Compound & Symmetry & Functional & Remark & Calculated bandgap energy [eV] & observed \\
\hline
MnTe & No. 225 & DFT (PBEsol) & not the ground state & 0.0 & MnTe (P63/mmc): band gap = 1.27 eV \\